{"compound": "intermetallic Pt₃In₇", "space_group": "Im3̄m, #229", "method": "r²SCAN", "V/N [Å³/atom]": 21.5, "expt.": "volume = 20.95 Å³/atom (293 K, diffraction)"}
{"compound": "Y2MnCo2", "space_group": "Immm", "method": "r²SCAN", "theoretical density [g/cm³]": 6.18, "formation energy ΔE_cp relative to the most competing phases [meV/atom]": 57, "cohesive energy (E_coh) [eV/atom]": 4.27, "DOS(E_F) [per eV per atom]": 0.50}
{"compound": "Zn₂GeSiP₄", "space_group": "I4̄, #82", "system": "cobalt on the silicon site", "method": "the study of a defect (r2SCAN, against HSE06's band edges)", "defect formation enthalpy at mid-gap E_F under the growth conditions most favourable to the defect [eV]": 1.61, "formation energy of the defect on its preferred site (Fermi level at midgap, most favourable chemical potentials) [eV]": 1.61}
{"compound": "Pr₂GeP", "space_group": "Cmcm, #63", "method": "HSE", "theoretical density [g/cm³]": 6.10, "formation energy ΔE_cp relative to the most competing phases [meV/atom]": -5}
{"compound": "Ti₈ZnCa₇Te₈O₄₈", "space_group": "P312, #149", "method": "r2SCANh", "V/N [Å³/atom]": 12.5}
{"compound": "nickel vanadium oxide (NiV₉O₁₅)", "space_group": "P1̄, #2", "method": "r2SCAN+rVV10", "theoretical density [g/cm³]": 5.12, "formation energy ΔE_cp relative to the most competing phases [meV/atom]": 25, "cohesive energy (E_coh) [eV/atom]": 6.27}
{"compound": "Al₇GaAg₁₆B₈O₃₂", "space_group": "I4̄, #82", "method": "HSE", "theoretical band gap [eV]": 2.36}
{"compound": "beryllium aluminum boride (BeAlB)", "space_group": "F4̄3m, #216", "system": "(1 1 1) surface plane", "method": "BEEF-vdW, on RPBE's structures", "energy of adsorption E_ad of hydrogen at the BEEF-vdW level [eV]": -0.47, "adsorption energy ΔE_ads of CO calculated with the BEEF-vdW functional [eV]": -0.95, "BEEF-vdW adsorption energy of H relative to that of CO [eV]": 0.48}
{"compound": "rutile-type rhodium(IV) oxide", "method": "r²SCAN", "remark": "the magnetic order is undecided", "largest local moment [μB]": 0.32, "magnetization [T]": 0.26, "absolute value of the spin polarization at E_F [%]": 21, "energy gain of the FM state over the most stable alternative spin configuration [meV per magnetic atom]": 0.0}
{"compound": "intermetallic YGa₂(112̄2) surface", "space_group": "P6/mmm, #191", "method": "r²SCAN", "work function φ [eV]": 4.02}
{"compound": "Sr3Ga2O6", "space_group": "P21/c", "method": "HSEsol", "theoretical band gap [eV]": 4.56}
{"compound": "dizinc titanate", "space_group": "P4₃22, #95", "system": "interstitial chlorine", "method": "the study of a defect (r2SCAN, against HSE06's band edges)", "defect formation enthalpy at mid-gap E_F under the growth conditions most favourable to the defect [eV]": 4.94, "formation energy of interstitial Cl at mid-gap, referenced to elemental Cl [eV]": 3.74}